[revTPSS] C40 tantalum disilicide (P6422): mean density of states in a window of roughly ±0.2 eV centred on EF = 0.354 states/eV per atom
[DFT-r2SCAN] AlHfSc2N (P4/mmm), on the lattice of Sc2TiAlN: mean density of states in a window of roughly ±0.2 eV centred on EF = 0.496 states/eV per atom, unscreened plasma energy averaged over polarisation directions = 4.299 eV, ωp (basal plane) = 4.450 eV, c-axis unscreened plasma energy = 3.978 eV, ⟨ρλ⟩ (orientational average) = 12.83 10⁻¹⁶ Ω m², ρλ figure of merit for basal-plane transport = 12.09 10⁻¹⁶ Ω m²
[HSE12s] HgSbP (Cm), +1.6% uniaxial strain along [010]: mean density of states in a window of roughly ±0.2 eV centred on EF = 0.094 states/eV per atom
[r2SCAN+rVV10] V2B3 (Cmcm): mean density of states in a window of roughly ±0.2 eV centred on EF = 0.374 states/eV per atom
[PBEsol+D3] AlGaHg2 (C2/m): mean density of states in a window of roughly ±0.2 eV centred on EF = 0.392 states/eV per atom
[r2SCAN+rVV10] TiLaBN (P4/nmm), on the lattice of LaRuBN: mean density of states in a window of roughly ±0.2 eV centred on EF = 0.759 states/eV per atom
[BEEF-vdW] Ti2BN (Cmcm), +2.25% shear strain between [100] and [010]: mean density of states in a window of roughly ±0.2 eV centred on EF = 0.377 states/eV per atom, strain energy = 2.074 meV atom⁻¹, tangential stress = 3.009 GPa
[DFT (LDA)] CuGePS (R3m): mean density of states in a window of roughly ±0.2 eV centred on EF = 0.077 states/eV per atom
[rev-vdW-DF2] Nb4B2SnTe (P-6m2): mean density of states in a window of roughly ±0.2 eV centred on EF = 0.423 states/eV per atom
[WC] NiMo (P4/nmm): mean density of states in a window of roughly ±0.2 eV centred on EF = 1.216 states/eV per atom, avg. Fermi velocity vF = 2.121 10⁵ m/s
[LAK] InGa4P2Bi3 (R3m): mean density of states in a window of roughly ±0.2 eV centred on EF = 0.060 states/eV per atom
[MS-PBEl] Ag4PdSr (P-6m2), on the lattice of SrPdCu4: mean density of states in a window of roughly ±0.2 eV centred on EF = 0.227 states/eV per atom
[r2SCAN+rVV10] tetracobalt nitride (Pm-3m), +2.4% biaxial strain in the (001) plane, other dimensions held: mean density of states in a window of roughly ±0.2 eV centred on EF = 0.962 states/eV per atom, spin polarisation in the vicinity of the Fermi level = -80.64 %, maximum atom-resolved spin moment = 2.117 Bohr magnetons, strain energy = 18.91 meV atom⁻¹, ⟨σ∥⟩ (tension positive) = 11.77 GPa; vs lab value: Co4N (Pm-3m): ordered moment = 1.43 μB (film, for Co, 300 K, XMCD)
[DFT-r2SCAN] AuLi3 (Fm-3m): mean density of states in a window of roughly ±0.2 eV centred on EF = 0.304 states/eV per atom, avg. Fermi velocity vF = 7.820 10⁵ m/s, unscreened plasma energy averaged over polarisation directions = 6.063 eV, ⟨ρλ⟩ (orientational average) = 12.54 10⁻¹⁶ Ω m²
[DFT-r2SCAN] SnMoW (I4/mmm), -1% biaxial strain in the (001) plane: mean density of states in a window of roughly ±0.2 eV centred on EF = 0.283 states/eV per atom, strain energy = 4.163 meV atom⁻¹, ⟨σ∥⟩ (tension positive) = -3.487 GPa
[HISS] Co2FeAl (Fm-3m), -3% biaxial strain in the (001) plane: mean density of states in a window of roughly ±0.2 eV centred on EF = 0.369 states/eV per atom, spin polarisation in the vicinity of the Fermi level = -34.06 %, maximum atom-resolved spin moment = 3.227 Bohr magnetons, strain energy = 27.33 meV atom⁻¹, ⟨σ∥⟩ (tension positive) = -9.467 GPa; vs lab value: CoFe0.5Al0.5 (Pm-3m): ordered moment = 2.68 μB (film, 10 nm, for Fe, 300 K, XMCD sum rules)